Simulation summary

With GGA-PBEsol, we obtain for TaRh2Al5 (Cm, #8) an average DOS within approximately ±0.2 eV of the Fermi level of 0.337 states/eV per atom.
Calculations on VFeCoGa (F-43m) (-0.8% uniaxial strain along [001]) with WC yield a calculated E_gap of 0.00 eV.
Calculations on Co3PtNi2 (P3m1) with MACE-MPA-0 (machine-learned potential) yield a lowest q = 0 optical phonon frequency ν_opt (minus sign if imaginary) of 61.04 cm^-1.
With GGA-PBEsol, we obtain for ordered Sn2Ge0.5Si0.5C (Pm, #6) (uniaxial [100] strain of +3%) a mean atomic volume of 22.3 Å3/atom.
With r²SCAN, we obtain for rutile TaO2 (P42/mnm) (+1.5% uniaxial strain along [100]) an average DOS within approximately ±0.2 eV of the Fermi level of 0.353 states/eV per atom, an energy difference ΔE with respect to the unstrained lattice of 1.397 meV atom⁻¹ and a longitudinal stress in uniaxial tension (+) or compression (−) of 2.826 GPa.
Calculations on half-Heusler TiPtGe (F-43m) (+3.6% shear strain between [001] and [110]) with optB88-vdW (remark: doubtful) yield an electron effective mass m* of 0.57 m0.
With PBEsol+DMFT, we obtain for CaLaCo4Ge4 (P4/mmm) a largest long-lived d-shell local moment in the paramagnetic state of 0.188 Bohr magnetons, a highest instantaneous on-site magnetic moment of the d electrons of 1.410 Bohr magnetons and a ratio of the quasiparticle effective mass to the band mass of 1.287.
Calculations on KAlO2 (P63/mmc) with r²SCAN yield a mean atomic volume of 11.1 Å3/atom. Experiment gives KAlO2 (Pbca) a volume of 14.35 Å³/atom (diffraction).
Calculations on BaScIn2O6 (R-3, #148) with GGA-PBEsol yield a mean atomic volume of 15.3 Å3/atom.
Calculations on Y5C (R-3m, #166) (uniaxial [1-100] strain of +2.4%) with r²SCAN yield a mean ε_trans of -0.555 %.
With r²SCAN, we obtain for SrFeVF7 (C2) a highest spin moment of any atom of 3.780 Bohr magnetons.
With rev-vdW-DF2, we obtain for FePtSe (P-3m1, #164) an average DOS within approximately ±0.2 eV of the Fermi level of 0.974 states/eV per atom, a spin polarization near the Fermi level of 2.81 % and a highest spin moment of any atom of 1.717 Bohr magnetons.
With HSE, we obtain for IrNi3Au6Al2 (P3m1, #156) an average DOS within approximately ±0.4 eV of the Fermi level of 0.401 states/eV per atom.
Calculations on CsAuMnTe2 (Cmme, #67) (magnetic configuration: parallel) with HSE yield a calculated E_gap of 1.87 eV.
With GGA-PBEsol, we obtain for CuAu3Ag2In4Sn2 (Fmm2, #42) (remark: doubtful) an average DOS within approximately ±0.4 eV of the Fermi level of 0.393 states/eV per atom.
With GGA-PBEsol, we obtain for Ca8Pd5AuZn2 (Fmm2, #42) (Fmm2 ordered phase, 33% dissimilar pairs) a calculated E_gap of 0.00 eV.
Calculations on Zr3NbAl2C2 (P-3m1) (P-3m1 order with 17% unlike pairs) with PBEsol+DMFT yield a calculated E_gap of 0.00 eV.
Calculations on VRu2WN4 (P3m1) with PET-OMat-S (machine-learned potential) yield a mean atomic volume of 9.9 Å3/atom.
With LAK, we obtain for Sr2LuRuO6 (P4/mmm, #123) (remark: not the ground state) a total magnetic moment per atom of 0.27 Bohr magnetons per atom.
Calculations on BaNiTe2O8 (R-3, #148) with MS0 yield a total magnetic moment per atom of 0.17 Bohr magnetons per atom.
Calculations on La2PdCu (P4/mmm, #123) with r²SCAN yield an average DOS within approximately ±0.2 eV of the Fermi level of 0.847 states/eV per atom, a ⟨v_F⟩ of 4.445 10⁵ m/s, a Hill-averaged shear modulus G_H of 16.79 GPa, an E_VRH of 46.30 GPa, an elastic stiffness constant C11 of 93.83 GPa and an elastic stiffness constant C12 of 51.84 GPa.
Calculations on Zr6AlCrO2 (Amm2, #38) (external pressure of 4 GPa) with WC yield an average DOS within approximately ±0.2 eV of the Fermi level of 0.715 states/eV per atom.
With HSE, we obtain for BiSb2Te4 (R-3m) a calculated E_gap of 0.00 eV.
Calculations on polar orthorhombic ZrO2 ((010) biaxial strain, ε = +1.5%) with r²SCAN yield a hole effective mass (harmonic mean over directions) of 2.116 m0, an energy difference ΔE with respect to the unstrained lattice of 5.459 meV atom⁻¹ and an average in-plane stress (tensile positive) of 5.279 GPa.
With r²SCAN, we obtain for ordered Mg0.5Hg0.5S0.75Se0.25 (R-3m, #166) a mean atomic volume of 20.1 Å3/atom.
With r²SCAN, we obtain for Cd3Mg3S2Se4 (P3m1, #156) an electron effective mass m* of 0.19 m0.
With HSE, we obtain for CoNi2Ag3In6 (Pm, #6) (remark: doubtful: it includes the strain energy of another functional's geometry) an enthalpy of formation of 0.01 eV atom⁻¹.
Calculations on NiGaPb2O6 (R3, #146) with r²SCAN yield a mean atomic volume of 12.0 Å3/atom.
With r2SCAN+D4, we obtain for 36H-SiC a mean atomic volume of 10.3 Å3/atom. Measurements on it find a volume of 10.33 Å³/atom (diffraction).
With LDA, we obtain for montroydite (HgO) (Pnma, #62) a mean atomic volume of 14.3 Å3/atom. Experiment gives HgO (Pnma) a volume of 16.07 Å³/atom (diffraction).
With r²SCAN, we obtain for InTaNi2 (P4/mmm) an enthalpy of formation of -0.18 eV atom⁻¹.
With GGA-PBEsol, we obtain for Hf3CoNi2Si3 (P3m1, #156) (uniaxially strained by +4.5% along [0001], zero transverse strain) a calculated E_gap of 0.00 eV.